Calculated properties

1. MnCoB2 [Amm2]: r2SCAN mean atomic volume 8 Å³/atom
2. CuTiSbS4 [P21/m, No. 11]: r²SCAN+rVV10 mean atomic volume 21 Å³/atom
3. Bi2GeSe5 [Pnma, No. 62]: r²SCAN+rVV10 mean atomic volume 27 Å³/atom
4. FeReF7 [C2221, No. 20]: r²SCAN+U+rVV10 mean atomic volume 12 Å³/atom
5. Cu2TaAl [Cm, No. 8]: r2SCAN mean atomic volume 14 Å³/atom
6. SrCaMoO5 [P212121, No. 19]: r²SCAN+rVV10 mean atomic volume 14 Å³/atom
7. KHf10Ta20Te10 [I4/m, No. 87]: r2SCAN mean atomic volume 24 Å³/atom
8. HfIrSiTe6 [P2/m, No. 10]: r²SCAN+rVV10 mean atomic volume 30 Å³/atom
9. CoGaGe2 [Cmcm, No. 63]: r2SCAN mean atomic volume 18 Å³/atom
10. CoGeS4 [P2/m]: r²SCAN+rVV10 mean atomic volume 17 Å³/atom
11. SrW5Ge3 [Pmm2]: r2SCAN mean atomic volume 19 Å³/atom
12. Mo2TcO8 [C2/m, No. 12]: r²SCAN+U mean atomic volume 14 Å³/atom
13. CuInAlTe4 [P2221, No. 17]: r²SCAN+rVV10 mean atomic volume 31 Å³/atom
14. Rb2K2ZrPo4 [P-4]: r2SCAN mean atomic volume 48 Å³/atom
15. HfSnTe3 [R-3, No. 148]: r2SCAN mean atomic volume 34 Å³/atom
16. SrMnO2 [Cmc21]: r2SCAN mean atomic volume 15 Å³/atom
17. Sr3Nb2CS4 [Cmcm]: r2SCAN mean atomic volume 23 Å³/atom
18. GaRuO3 [P21/c, No. 14]: r2SCAN mean atomic volume 10 Å³/atom
19. MgTe [Cmc21, No. 36]: r²SCAN+rVV10 mean atomic volume 31 Å³/atom; vs experiment: MgTe (P63mc): volume = 33.00 Å³/atom (diffraction)
20. MoO [P-1, No. 2]: r2SCAN mean atomic volume 12 Å³/atom
21. La2TiO5 [P21/c, No. 14]: r²SCAN+U mean atomic volume 13 Å³/atom; vs experiment: La2TiO5 (Pnma): volume = 15.46 Å³/atom (293 K, diffraction)
22. Cs2TlMnCl6 [P4/mmm, No. 123]: r²SCAN+rVV10 mean atomic volume 29 Å³/atom
23. Cs3CdVSe5 [C2/m, No. 12]: r2SCAN mean atomic volume 40 Å³/atom
24. Zn2GeN2 [Pc]: r2SCAN mean atomic volume 12 Å³/atom
25. CoCrN2 [P-4m2, No. 115]: PBEsol mean atomic volume 10 Å³/atom
26. Ir2MoO7 [P21/c, No. 14]: r²SCAN+rVV10 mean atomic volume 11 Å³/atom
27. Pb2ZrO5 [P21/c]: r²SCAN+rVV10 mean atomic volume 14 Å³/atom
28. GeAs2S5 [P21/c, No. 14]: r²SCAN+rVV10 mean atomic volume 25 Å³/atom
29. FePd2Al3 [P-3m1, No. 164]: LDA mean atomic volume 13 Å³/atom
30. Cu5MnO4 [C2/m, No. 12]: r²SCAN+U mean atomic volume 11 Å³/atom
31. Rh5AuC4 [P-3, No. 147]: r2SCAN mean atomic volume 13 Å³/atom
32. RbTlI2Br2 [Pnna, No. 52]: HSE06 mean atomic volume 48 Å³/atom